DFT results

Ag5Sc [F-43m] | DFT-HSE06 (remark: without LO-TO splitting) | highest optical phonon frequency at Γ: 264 cm⁻¹
Cu2ZnSnS4 [I-4], +3.6% biaxial strain in the (001) plane | DFT (LDA) (remark: without LO-TO splitting) | highest optical phonon frequency at Γ: 335 cm⁻¹; vs measured: unstrained Cu2ZnSnS4 (I-4): highest zone-centre phonon = 352 cm⁻¹ (single crystal, polarised Raman scattering)
TiBaLi2O4 [I-42m], uniaxial [001] strain of +1.5%, laterally clamped | DFT-r2SCAN (remark: without LO-TO splitting) | highest optical phonon frequency at Γ: 723 cm⁻¹
ZrMgTeO6 [P312] | DFT-r2SCAN (remark: without LO-TO splitting) | highest optical phonon frequency at Γ: 674 cm⁻¹
TiSrO3 [R3c] | r2SCAN+D3(BJ) (remark: without LO-TO splitting) | highest optical phonon frequency at Γ: 847 cm⁻¹; vs measured: TiSrO3 (cubic perovskite, Pm-3m): highest zone-centre phonon = 544 cm⁻¹ (single crystal, 300 K, infrared ellipsometry)
PdSrF6 [Fm-3m] | SevenNet-l3i5 (machine-learned potential) (remark: without LO-TO splitting) | highest optical phonon frequency at Γ: 648 cm⁻¹
PdCuAu6Sc4 [I4mm] | DFT-r2SCAN (remark: without LO-TO splitting) | highest optical phonon frequency at Γ: 248 cm⁻¹
BaCaZnBi2 [Cmc21], +1.5% biaxial strain in the (001) plane | DFT-PBEsol (remark: without LO-TO splitting) | highest optical phonon frequency at Γ: 215 cm⁻¹
Hg2ZnAu6Pt3 [Cmm2], +2% (100) biaxial strain | DFT-PBEsol (remark: without LO-TO splitting) | highest optical phonon frequency at Γ: 169 cm⁻¹
SrBaFr2F6 [Fm-3m] | DFT-PBEsol (remark: without LO-TO splitting) | highest optical phonon frequency at Γ: 428 cm⁻¹
BaRa3O4 [Cmmm], in the unit cell of Ra3SrO4 | r2SCAN+D4 (remark: without LO-TO splitting) | highest optical phonon frequency at Γ: 404 cm⁻¹
Cu2ScYGe2 [P3m1] | DFT-r2SCAN (remark: without LO-TO splitting) | highest optical phonon frequency at Γ: 257 cm⁻¹
AlCu2Ni2 [I4/mmm] | DFT-PBEsol (remark: without LO-TO splitting) | highest optical phonon frequency at Γ: 334 cm⁻¹
RbKCd2As2 [P4mm] | DFT-r2SCAN (remark: without LO-TO splitting) | highest optical phonon frequency at Γ: 173 cm⁻¹
VTlCs2Se4 [I-42m], uniaxial [110] strain of -2.25%, laterally clamped | MACE-MPA-0+D3(BJ) (machine-learned potential) (remark: without LO-TO splitting) | highest optical phonon frequency at Γ: 364 cm⁻¹
Pd2Ti [I4/mmm], -3% uniaxial deformation along [001] | DFT-r2SCAN (remark: without LO-TO splitting) | highest optical phonon frequency at Γ: 220 cm⁻¹